DFT results

| Compound | Symmetry | Theory | Result | measured |
|---|---|---|---|---|
| ScVCrSn | F-43m, #216 | r2SCAN meta-GGA | largest atomic moment 3.63 μB; magnetisation 0.00 T; lead of parallel spins over the best other order -576 meV per magnetic atom | - |
| HfIr3B4 | P63/m, #176 | r2SCAN meta-GGA | volume 10.9 Å³ per atom | volume = 10.75 Å³/atom (diffraction) |